Crystal & Space group & Case & Functional & Remark & Result & lab value \\
\hline
WMo2 & I4/mmm & - & SevenNet-l3i5 (machine-learned potential) & - & atomic volume 16.0 Å^3/atom & - \\
TaP$_{4}$ & C2/c, #15 & (001)-oriented surface, 11.1-Å-thick slab & PBEsol & - & surface formation energy 1.17 J/m² & - \\
In4PAsSb2 & R3m & neutral P-on-Sb antisite (site 2 of 2), 32-atom cell & PBEsol & - & computed electronic gap between occupied and empty levels 0.000 eV & - \\
GeP & - & selenium dopant on a phosphorus site (site 1 of 3) in a sheet, site fraction 1/18 & PBE & doubtful & work function Φ 4.13 eV & - \\
NbInN$_{2}$ & P4/mmm, #123 & - & r2SCAN & - & D(E) averaged from about 0.4 eV below to about 0.4 eV above E$_{F}$ 0.437 states/eV per atom & - \\
HfZrO$_{4}$ & I4$_{1}$/a, #88 & copper dopant on a hafnium site, site fraction 1/4 & PBEsol & - & length of lattice vector a 5.062 Å; cell length c 10.36 Å; mean dopant–neighbour distance over the 4 closest atoms 1.914 Å; per-atom volume change ΔV/V$_{0}$ 0.537 % & - \\
ordered MoTe0.5S0.5Se & - & atomically thin sheet & r2SCAN & - & computed bandgap 1.46 eV & - \\
MoSi3C4 & P3m1 & - & r2SCAN & - & computed bandgap 0.00 eV & - \\
Mo$_{2}$Ag$_{2}$Cu & I4mm, #107 & neutral silver-on-copper antisite, 25-atom simulation cell, with respect to the elemental phases & PBE & - & formation energy E$_{f}$ 0.51 eV & - \\
chalcopyrite AgInS$_{2}$ & - & - & PBEsol & - & atomic volume 23.8 Å^3/atom & volume = 24.16 Å³/atom (diffraction) \\
KCu$_{4}$S$_{3}$ & P4/mmm, #123 & - & LDA & - & D(E) averaged from about 0.4 eV below to about 0.4 eV above E$_{F}$ 0.506 states/eV per atom & - \\
Al$_{2}$GaN$_{3}$ & I4/mmm, #139 & carbon dopant on a nitrogen site (next to 2 Al and 4 Ga), site fraction 1/15 & PBEsol & - & length of lattice vector a 2.904 Å; cell length c 12.45 Å; mean dopant–neighbour distance over the 6 closest atoms 2.059 Å; per-atom volume change ΔV/V$_{0}$ 0.945 % & - \\
Ag$_{2}$CaNI & P4/mmm, #123 & - & PBE & - & atomic volume 20.8 Å^3/atom & - \\
CaF2 & Fm-3m & neutral F vacancy, 24-atom cell & PBE & - & average outward displacement of the defect's nearest neighbors 0.015 Å; greatest distance moved by any host atom 0.023 Å & - \\
TiSnSiO6 & P1 & - & PBEsol & - & electron effective mass m* 1.05 m_e & - \\
GaN & - & - & PBE & - & highest phonon frequency at q = 0 for the cell used in the calculation 656.6 1/cm & - \\
CuGaW$_{2}$O$_{8}$ & P2, #3 & nitrogen dopant on an oxygen site (site 3 of 4), doped with 12.5% nitrogen & PBE & - & net spin magnetisation per cell 1 Bohr magnetons; maximum site-projected spin moment 0.676 Bohr magnetons & - \\
SnGe$_{3}$O$_{8}$ & Immm, #71 & - & vdW-DF-cx & doubtful: it includes the strain energy of another functional's geometry & formation energy per atom -1.78 eV per atom & - \\
CoPtSi$_{4}$ & R-3m, #166 & gallium dopant on a platinum site, doped with 25% gallium & PBEsol & - & D(E) averaged from about 0.4 eV below to about 0.4 eV above E$_{F}$ 0.284 states/eV per atom & - \\
VSe$_{2}$ & P-3m1, #164 & 2D slab, 1-layer-thick film & vdW-DF-cx & - & work function Φ 5.11 eV & VSe2 (P-3m1): work function = 5 eV (film, 1 layer, 300 K, synchrotron photoemission) \\
α-YAl$_{3}$ & - & neutral yttrium vacancy defect, cell size N$_{atoms}$ = 24 & PBEsol & - & average outward displacement of the defect's nearest neighbors -0.150 Å; greatest distance moved by any host atom 0.248 Å & - \\
CsRbPdBiAs & Amm2, #38 & - & PBE & - & calculated density 5.372 g/cm3; mean nearest-neighbour distance 3.002 Å; length of lattice vector a 6.663 Å; b-axis length 7.318 Å; cell length c 15.44 Å; mean separation ⟨d⟩ between cesium and its 2 closest neighbors 3.757 Å & - \\
wurtzite InAs & P6$_{3}$mc, #186 & (10-10)-oriented surface, 7.5-Å-thick slab & PBE0+D3(BJ) & - & computed bandgap 2.09 eV & InAs (wurtzite, P63mc): band gap = 0.44 eV (nanostructure, 300 K, polarized photocurrent spectroscopy) \\
Ga$_{4}$AlSb$_{5}$ & R3m, #160 & (11-20)-oriented surface, 4.4-Å-thick slab & PET-OMat-S+D3(BJ) (machine-learned potential) & - & surface formation energy 0.60 J/m² & - \\
GaAlO$_{3}$ & - & (100) slab, thickness ≈ 12 Å, indices referred to the ordered cell & HSE06@PBE & - & E$_{vac}$ − E$_{VBM}$ 8.16 eV & - \\
Rh$_{3}$Si$_{2}$ & - & (0001) slab, about 10 Å thick, with platinum in place of the outermost rhodium & LDA & - & D(E) averaged from about 0.2 eV below to about 0.2 eV above E$_{F}$ 0.277 states/eV per atom & - \\
VMn & Pm-3m, #221 & (110)-oriented surface, 8.1-Å-thick slab & PBE & doubtful & mean nearest-neighbour distance 2.431 Å; geometric slab thickness excluding atomic radii 6.101 Å; minimum interatomic distance 2.374 Å & - \\
Ni$_{4}$AuCuSn$_{2}$ & R-3m, #166 & - & LDA & - & D(E) averaged from about 0.4 eV below to about 0.4 eV above E$_{F}$ 0.526 states/eV per atom & - \\
Sn$_{2}$GeSeTe$_{2}$ & P3m1, #156 & (11-20)-oriented surface, 8.5-Å-thick slab & PBEsol & - & surface formation energy 0.32 J/m² & - \\
InGaN$_{2}$ & - & (11-20) slab, thickness ≈ 8 Å, indices referred to the ordered cell & PBEsol & - & E$_{vac}$ − E$_{VBM}$ 5.27 eV & - \\
Hf2TiC3 & P-3m1 & - & r2SCAN & - & D(E) averaged from about 0.4 eV below to about 0.4 eV above E$_{F}$ 0.127 states/eV per atom & - \\
ScTaGa$_{2}$Si$_{2}$ & C2, #5 & (100)-oriented surface, 8.9-Å-thick slab & PBE & - & computed bandgap 0.00 eV & - \\